trigonal tellurium, on the r2SCAN+rVV10 structure | CAM-B3LYP | theoretical min. direct gap: 2.90 eV [experiment: band gap = 0.33 eV (0 K)]
chalcopyrite silver indium selenide (space group #122) | DFT-PBEsol | volume: 27 Å^3/atom [experiment: volume = 27.00 Å³/atom (diffraction)]
alpha-TiPd | HSEsol | E_form: -0.6 eV per atom
MgAl2O4 spinel (space group Fd-3m) | MS2 | P-wave velocity: 9.74 km/s | transverse sound speed c_T: 5.41 km/s | Debye temperature θ_D: 837 K [experiment: longitudinal speed of sound = 9.95 km/s (spinel, mean value for mineral), transverse speed of sound = 5540 m/s, or 5.54 km/s (spinel, polycrystal), Debye temperature = 860 K]
Td-tungsten ditelluride | DFT (r2SCAN) (remark: without LO-TO splitting) | maximum zone-center phonon frequency (no LO-TO splitting): 240 cm^-1
γ-Ni₃₁Si₁₂ | DFT (r2SCAN) | total magnetic moment per atom: 0.0 μB/atom
beta-GaS (space group P63/mmc) | AM05 (remark: it relaxed far from the starting structure) | volume: 30 Å^3/atom [experiment: volume = 21.57 Å³/atom (diffraction)]
tetragonal Cs₂PdSe₈ (space group #142), on the r2SCAN+rVV10 structure | G₀W₀@HSE06 | theoretical bandgap energy: 2.6 eV
half-Heusler MnPtSn (space group #216) | r2SCAN+D4 | total magnetic moment per atom: 1.3 μB/atom [experiment: saturation moment per atom = 1.17 μB (ground state)]
zircon erbium orthovanadate | r2SCAN+D4 | a-axis lattice constant: 7.042 Å | unit-cell parameter c: 6.224 Å [experiment: a = 7.098, c = 6.272 Å (diffraction)]
monoclinic lithium trivanadate (LiV₃O₈) (space group #11) | revPBE | theoretical min. direct gap: 1.85 eV
Ba (space group Im-3m) | r2SCAN+rVV10 | a-axis lattice constant: 5.006 Å [experiment: a = 5.023 Å (α, cI2, 298 K)]
FeSi-type manganese monosilicide | BEEF-vdW | spin magnetic moment of Mn: 1.03 μB [experiment: ordered moment = 0.4 μB (cubic B20, for Mn, 0 K)]
tetragonal silver thiogallate | rev-vdW-DF2 (remark: without LO-TO splitting) | maximum zone-center phonon frequency (no LO-TO splitting): 343 cm^-1 [experiment: highest zone-centre phonon = 368 cm⁻¹ (a transverse E mode)]
zinc-blende indium arsenide (space group #216) | r2SCAN0 | Debye temperature θ_D: 263 K [experiment: Debye temperature = 249 K (sphalerite, 0 K)]
Ba2BiInS5 (space group Cmc21) | r2SCAN+rVV10 | volume: 27 Å^3/atom [experiment: volume = 27.36 Å³/atom (293 K, diffraction)]
cubic CuV₂S₄ (space group #227) | DFT (r2SCAN) | E_form: -1.0 eV per atom
B1 rubidium chloride | HSEsol (remark: without LO-TO splitting) | maximum zone-center phonon frequency (no LO-TO splitting): 116 cm^-1 [experiment: RbCl (Fm-3m): highest zone-centre phonon = 118 cm⁻¹ (film, far-infrared transmission)]
wurtzite zinc oxide, on the r2SCAN+rVV10 structure | DFT (r2SCAN) | clamped-ion dielectric permittivity ε(∞): 4.35 [experiment: electronic permittivity = 3.72 (2H)]
rhombohedral Na₃Sn₂ClF₆ (space group #167) | hybrid DFT (HSE06) | theoretical min. direct gap: 4.60 eV
cubic carbon (C) (space group #227) | DFT-PBE | K_0: 434 GPa [experiment: bulk modulus = 442 GPa (diamond, ultrasonic measurement)]
tetragonal V₅Ge₃ (space group #140) | revPBE | E_form: -0.4 eV per atom [experiment: formation enthalpy = -331.8 kJ/mol (tetragonal, 298 K)]
NdScO3 (space group Pnma) | r2SCAN+rVV10 | E_form: -3.9 eV per atom
NaAlGe (space group P4/nmm) | BEEF-vdW | a-axis lattice constant: 4.176 Å | unit-cell parameter c: 7.446 Å [experiment: a = 4.163, c = 7.415 Å (anti-PbFCl type, tetragonal, XRD)]
C15 ScAl2 (space group Fd-3m) | DFT (r2SCAN) | a-axis lattice constant: 7.559 Å [experiment: a = 7.58 Å (powder XRD)]
sillenite-type Bi₁₂GeO₂₀ | LAK | E_form: -1.4 eV per atom
C14 ScFe2 (space group P63/mmc) | revPBE+D3 | volume: 13 Å^3/atom [experiment: ScFe2 (Fd-3m): volume = 14.53 Å³/atom (diffraction)]
K2Hg(CN)4 (space group Fd-3m) | DFT-PBEsol | theoretical min. direct gap: 5.89 eV
C15 GdFe₂ | vdW-DF3-opt2 | spin magnetic moment of Gd: 7.24 μB | spin magnetic moment of Fe: 1.86 μB
C14 HfAl2 (space group P63/mmc) | hybrid DFT (HSE06) | a-axis lattice constant: 5.243 Å | unit-cell parameter c: 8.672 Å [experiment: a = 5.23, c = 8.651 Å (Zn2Mg type)]
NaCaB5O6(OH)6·5H2O (space group P-1) | vdW-DF2 | single-crystal elastic constant C33: 62.0 GPa | single-crystal elastic constant C44: 17.7 GPa | single-crystal elastic constant C66: 12.6 GPa
D8m Cr₅Si₃ | SCAN | E_form: -0.2 eV per atom [experiment: formation enthalpy = -211.4 kJ/mol (298 K)]